At the DFT-LDA level, monoclinic WMoS2Se2 (Cm) ((100) biaxial strain, ε = -1.5%) shows a calculated band gap E_g of 0.95 eV. As measured, WMoS2Se2 (alloy, P63/mmc) has an optical gap of 1.74 eV (nanostructure, UV-Vis absorbance).
At the DFT (PBE) level, cubic Co4OsN4 (cobalt osmium nitride) (P-43m) (keeping the Mg4OsN4 lattice) shows a calculated band gap E_g of 0.00 eV.
According to PBE+D3(BJ), orthorhombic SbSeI (Pnma) (ε_biax = +2.4% in the (100) plane, all other strains zero) has a calculated band gap E_g of 1.26 eV. When unstrained SbSeI (Pnma) is measured, the optical gap is 1.63 eV (optical absorption).
At the HSE06@PBE level, trigonal LaYO3 (lanthanum yttrium oxide) (P3m1) ((10-10) biaxial strain, ε = +4.5%) shows a calculated band gap E_g of 5.89 eV.
At the revPBE level, 4H-SiC (relaxed from P63mc polymorph 1) shows a calculated band gap E_g of 2.24 eV. Measurements on SiC (P63mc) find a band gap of 3.2 eV (4H, scanning tunnelling spectroscopy).
According to WC, rhombohedral ScSbSe2Te (R3m) (+1.5% axial strain in the [1-100] direction) has a calculated band gap E_g of 0.51 eV.
According to rSCAN, Mo4SSe7 (Cm) (+1.6% uniaxial strain along [010]) has a calculated band gap E_g of 0.80 eV.
At the r2SCAN meta-GGA level, trigonal CdAl2HfO6 (cadmium aluminum hafnium oxide) (P-3m1) ((0001) biaxial strain, ε = -1.5%) shows a calculated band gap E_g of 2.18 eV.
According to DFT (PBE), NaCu4Se3 (P4/mmm) has a calculated band gap E_g of 0.00 eV.
At the PBEsol+D3(BJ) level, cubic SrCa3F8 (strontium calcium fluoride) (Pm-3m) shows a calculated band gap E_g of 7.00 eV.
According to DFT (PBEsol), w-BN (P63mc) (ε_biax = +2% in the (11-20) plane, all other strains zero) has a calculated band gap E_g of 4.93 eV. In experiments on unstrained BN (phase not stated), the band gap is 6.0 eV (indirect).
At the HSE03 level, trigonal ScAlN2 (scandium aluminum nitride) (P3m1) (at 16 gigapascals) shows a calculated band gap E_g of 2.75 eV.
At the GW (G0W0@PBE) level, zinc-blende CdTe shows a calculated band gap E_g of 1.45 eV. Experimentally, it has a band gap of 1.43 eV (zincblende, 298 K).
At the SCAN level, cubic RbSrLaTeO6 (F-43m) shows a calculated band gap E_g of 3.49 eV.
According to DFT-LDA, orthorhombic AlB3P4 (Imm2) has a calculated band gap E_g of 0.68 eV.
According to HSEsol, Sc3GaN4 (R-3m) has a calculated band gap E_g of 1.48 eV.